{"formula": "AgGaTe2 (silver gallium telluride)", "sg": "R-3m", "experiment": "AgGaTe2 (I-42d): volume = 29.51 Å³/atom (diffraction)", "xc": "DFT (PBEsol)", "V/N [Å³/atom]": 23.8}
{"formula": "Au2BiGaO4 (gold bismuth gallium oxide)", "sg": "P-3m1", "xc": "MACE-MPA-0 (machine-learned potential)", "E_form [eV/atom]": -0.94}
{"formula": "CsLaO2 (cesium lanthanum oxide)", "sg": "P63/mmc", "xc": "HSE06@PBE", "calculated minimum direct energy gap [eV]": 4.424}
{"formula": "intermetallic RuIr4Co3", "sg": "P2", "xc": "LAK", "density of electronic states g(E) within roughly 0.2 eV on either side of the Fermi level [states/eV per atom]": 0.826, "spin polarization ratio near the Fermi energy [%]": -35.13, "largest local magnetic moment (spin contribution) [μB]": 2.329}
{"formula": "intermetallic Ni3Pd", "sg": "P-6m2", "xc": "DFT (PBEsol)", "density of electronic states g(E) within roughly 0.2 eV on either side of the Fermi level [states/eV per atom]": 2.001, "mean Fermi speed [10⁵ m/s]": 1.994, "spin polarization ratio near the Fermi energy [%]": -81.23, "largest local magnetic moment (spin contribution) [μB]": 0.769}
{"formula": "LiBiO3", "sg": "R-3c", "xc": "DFT (PBE)", "remark": "doubtful", "direction-averaged hole mass m_h (harmonic mean) [m_e]": 3.061}
{"formula": "Ba2ZrTiO6 (barium zirconium titanium oxide)", "sg": "P4/mmm", "case": "P = 4 GPa", "xc": "PW91", "calculated minimum direct energy gap [eV]": 2.012}
{"formula": "C1 Hf2 N3 Si1 Ti3", "sg": "Imm2", "xc": "DFT (PBE)", "V/N [Å³/atom]": 13.0}
{"formula": "As1 Ga4 P1 Sb2", "sg": "Ama2", "xc": "DFT-LDA", "V/N [Å³/atom]": 24.1}
{"formula": "TaNb3C4 (tantalum niobium carbide)", "sg": "C2/m", "case": "cell parameters taken from TaNb3N4", "xc": "DFT (PBEsol)", "average distance from each atom to its closest neighbor [Å]": 2.183, "⟨d_NN⟩ (C site, 6-fold coordination) [Å]": 2.192}
{"formula": "MgO (magnesium oxide)", "experiment": "volume = 9.31 Å³/atom (296 K, diffraction)", "xc": "DFT-LDA", "V/N [Å³/atom]": 9.2}
{"formula": "intermetallic LiCaPb", "sg": "P-6m2", "xc": "PET-OMat-S (machine-learned potential)", "E_form [eV/atom]": -0.47}
{"formula": "Zn2PI", "sg": "P-6m2", "xc": "DFT (PBEsol)", "remark": "without LO-TO splitting", "top zone-centre optical mode [1/cm]": 224}
{"formula": "MgCdPb2O4", "sg": "P4mm", "xc": "rev-vdW-DF2", "E_form [eV/atom]": -1.46}
{"formula": "In3GaSe4", "sg": "P3m1", "case": "-0.5% uniaxial strain along [1-100]", "xc": "MACE-MPA-0+D3(BJ) (machine-learned potential)", "strain-induced change in total energy [meV per atom]": 0.134, "σ_uniaxial (tensile > 0) [GPa]": -0.299}
{"formula": "TiTaSi4 (titanium tantalum silicide)", "sg": "Amm2", "xc": "DFT (PBE)", "density of electronic states g(E) within roughly 0.2 eV on either side of the Fermi level [states/eV per atom]": 0.427}